Simulation summary

Within DFT-PBEsol, AlSb in F-43m, cubic (+3% (111) biaxial strain, out-of-plane dimension fixed) (remark: doubtful) is found to have a direction-averaged optical dielectric constant of 12.95 and a directionally averaged long-wavelength refractive index of 3.599. As measured, unstrained AlSb (F-43m) has an electronic permittivity of 10.24 (300 K) and a refractive index of 3.2 (optical region). Within PBE+D3(BJ), α-LiAlO2 in R-3m (at 12 GPa) is found to have a direction-averaged optical dielectric constant of 3.088, a directionally averaged long-wavelength refractive index of 1.757 and a birefringence Δn (n_e − n_o) of -0.054. In experiments on LiAlO2 (orthorhombic, Pna21) at ambient pressure, the refractive index is 1.615 (at 589 nm, greatest principal value). Li3Bi in P63/mmc, hexagonal was studied in DFT-PBEsol (remark: doubtful), where its direction-averaged optical dielectric constant equals 10.02. Within DFT-PBE, Cd2ZnS2Se in Imm2 (-2.4% biaxial strain in the (010) plane) (remark: doubtful) is found to have a direction-averaged optical dielectric constant of 6.738 and a directionally averaged long-wavelength refractive index of 2.596. Within DFT-PBEsol, InAl2N3 in P63mc, hexagonal (remark: doubtful) is found to have a direction-averaged optical dielectric constant of 5.652 and a directionally averaged long-wavelength refractive index of 2.377. Within DFT-PBE, ScInGaN3 in P-3m1, trigonal (remark: doubtful) is found to have a direction-averaged optical dielectric constant of 10.03 and a directionally averaged long-wavelength refractive index of 3.167. Within DFT (LDA), YScInN3 in P3m1, trigonal is found to have a direction-averaged optical dielectric constant of 9.567. MgSiO3 in Ibam, orthorhombic was studied in PBE+D4+U, where its direction-averaged optical dielectric constant equals 2.362 and its directionally averaged long-wavelength refractive index equals 1.537. Measurements on MgSiO3 (Pbca) find an electronic permittivity of 2.69 (along b, 60 K, polarised infrared reflectance). Measurements on MgSiO3 (enstatite) find a refractive index of 1.66 (at 589 nm, single listed value). Within DFT-r2SCAN, PbTiO3 in I4/mcm, tetragonal is found to have a direction-averaged optical dielectric constant of 7.593 and a directionally averaged long-wavelength refractive index of 2.756. Experimentally, PbTiO3 (P4mm) has an electronic permittivity of 6.25. Experimentally, PbTiO3 (tetragonal, P4mm) has a refractive index of 2.75 (at 589 nm). Al2PAs in Pmn21, orthorhombic was studied in DFT (LDA) (remark: doubtful), where its direction-averaged optical dielectric constant equals 8.923. Within DFT-PBE, GeSiO4 in F-43m (on the lattice of ZrSiO4) (remark: doubtful) is found to have a direction-averaged optical dielectric constant of 2.636 and a directionally averaged long-wavelength refractive index of 1.624. Within DFT-PBEsol, cubic NaAsF6 (using the NaPF6 cell parameters) is found to have a direction-averaged optical dielectric constant of 1.806, a directionally averaged long-wavelength refractive index of 1.344 and a birefringence Δn (n_e − n_o) of 0.000. Within PBE+D3(BJ), InGaS2 in P-3m1, trigonal (biaxial ε_∥ = +0.75%, (0001) plane) (remark: doubtful) is found to have a direction-averaged optical dielectric constant of 6.869 and a directionally averaged long-wavelength refractive index of 2.621. B2Te5 in I4/m, tetragonal was studied in DFT-PBEsol (remark: doubtful), where its direction-averaged optical dielectric constant equals 18.07 and its directionally averaged long-wavelength refractive index equals 4.250. 4H-CdI2 in P63mc, hexagonal was studied in PBE+D4, where its direction-averaged optical dielectric constant equals 5.431, its directionally averaged long-wavelength refractive index equals 2.330 and its birefringence Δn (n_e − n_o) equals -0.163. Measurements on CdI2 (phase not stated) find an electronic permittivity of 4.6 (in the basal plane, infrared reflectivity), a refractive index of 2.7 (at 600 nm) and a size of the birefringence of 0.2 (single crystal, at 650 nm, approximate, uniaxial negative). Within DFT-r2SCAN, CsCaBr3 in P63/mmc, hexagonal is found to have a direction-averaged optical dielectric constant of 2.775, a directionally averaged long-wavelength refractive index of 1.666 and a birefringence Δn (n_e − n_o) of 0.019. Within DFT-PBE, MgZn3O4 in P3m1 (-3% uniaxial strain along [0001], other dimensions held) (remark: doubtful) is found to have a direction-averaged optical dielectric constant of 4.342. Within DFT-PBE, 3C-SiC is found to have a direction-averaged optical dielectric constant of 7.003, a directionally averaged long-wavelength refractive index of 2.646 and a birefringence Δn (n_e − n_o) of 0.000. Experimentally, it has an electronic permittivity of 6.52 (3C, 300 K) and a refractive index of 2.55 (3C). Experimentally, SiC (α (4H or 6H)) has a size of the birefringence of 0.043 (single crystal, at 589 nm). wurtzite GaP in P63mc (+1.5% biaxial strain in the (0001) plane) was studied in DFT-PBE (remark: doubtful), where its direction-averaged optical dielectric constant equals 10.57. In the lab, unstrained GaP (F-43m) shows an electronic permittivity of 9.1 (300 K). Within DFT-PBEsol, wurtzite AlN (biaxial ε_∥ = +2%, (0001) plane) is found to have a direction-averaged optical dielectric constant of 4.624. When unstrained AlN (P63mc) is measured, the electronic permittivity is 4.6. MgLa2S4 in Fd-3m, cubic (under 1.5 GPa pressure) was studied in DFT-PBEsol, where its direction-averaged optical dielectric constant equals 5.590, its directionally averaged long-wavelength refractive index equals 2.364 and its birefringence Δn (n_e − n_o) equals 0.000. CuAu-ordered GaAlAs2 in P-4m2, tetragonal (biaxial ε_∥ = -2%, (001) plane) was studied in DFT-PBE (remark: doubtful), where its direction-averaged optical dielectric constant equals 11.72 and its directionally averaged long-wavelength refractive index equals 3.423. Within DFT-PBE, BaAlSiH in P3m1, trigonal (biaxial ε_∥ = +0.5%, (0001) plane) (remark: doubtful) is found to have a direction-averaged optical dielectric constant of 14.34 and a directionally averaged long-wavelength refractive index of 3.787. Within DFT-PBEsol, YSc2InN4 in I-4m2, tetragonal (biaxial ε_∥ = +0.75%, (001) plane) (remark: doubtful) is found to have a direction-averaged optical dielectric constant of 10.51 and a directionally averaged long-wavelength refractive index of 3.243. K2Sb2Al2O7 in P-3m1, trigonal was studied in DFT-PBEsol, where its direction-averaged optical dielectric constant equals 3.207, its directionally averaged long-wavelength refractive index equals 1.791 and its birefringence Δn (n_e − n_o) equals -0.120. Within DFT-PBEsol, B2 CsCl (biaxial ε_∥ = -1.5%, (001) plane) is found to have a direction-averaged optical dielectric constant of 3.020, a directionally averaged long-wavelength refractive index of 1.738 and a birefringence Δn (n_e − n_o) of 0.004. Experiment gives unstrained CsCl (Pm-3m) an electronic permittivity of 2.62 (optical frequencies). Experiment gives unstrained CsCl (cubic, Pm-3m) a refractive index of 1.64 (single crystal, at 589 nm, 298 K). rock-salt NaCl in Fm-3m, cubic was studied in PBE+D2, where its direction-averaged optical dielectric constant equals 2.503, its directionally averaged long-wavelength refractive index equals 1.582 and its birefringence Δn (n_e − n_o) equals 0.000. In the lab, NaCl (Fm-3m) shows an electronic permittivity of 2.34 and a refractive index of 1.49 (halite, at 10600 nm). C in Fd-3m, cubic was studied in r2SCAN+D3(BJ), where its direction-averaged optical dielectric constant equals 5.769, its directionally averaged long-wavelength refractive index equals 2.402 and its birefringence Δn (n_e − n_o) equals 0.000. When it is measured, the electronic permittivity is 5.5 (diamond) and the refractive index is 2.42 (diamond, at 514.5 nm). When C (graphite, P63/mmc) is measured, the size of the birefringence is 0.5 (single crystal). Within PBE+D3(BJ), Sb2Te3 in Pnma, orthorhombic (remark: doubtful) is found to have a direction-averaged optical dielectric constant of 42.46 and a directionally averaged long-wavelength refractive index of 6.516. When Sb2Te3 (R-3m) is measured, the electronic permittivity is 32.5 (along c). When Sb2Te3 (trigonal, R-3m) is measured, the refractive index is 9. Al4P2AsSb in Pmm2, orthorhombic (+0.5% axial strain in the [100] direction) was studied in DFT-PBE (remark: doubtful), where its direction-averaged optical dielectric constant equals 9.629 and its directionally averaged long-wavelength refractive index equals 3.103. Ga4Se3S in Pm, monoclinic was studied in PBE+D3(BJ) (remark: doubtful), where its direction-averaged optical dielectric constant equals 7.641 and its directionally averaged long-wavelength refractive index equals 2.764. In experiments on Ga4Se3S (alloy, P-6m2), the refractive index is 2.78 (in the basal plane, 300 K, near-normal reflectance). Within DFT-PBE, OsSb2 in Pnnm (remark: doubtful) is found to have a direction-averaged optical dielectric constant of 21.87.